First-principles data

formula, space group, theory, remark, E_f [eV/atom], measured
karrooite (magnesium dititanate), "Cmcm, orthorhombic", WC, doubtful: it includes the strain energy of another functional's geometry, -3.06, "formation enthalpy = -2509.3 kJ/mol (298 K, solution calorimetry)"
tellurium dioxide (TeO2), "P42/mnm, tetragonal", MS2, doubtful: it includes the strain energy of another functional's geometry, -0.92, TeO2 (P41212): formation enthalpy = -322.7 kJ/mol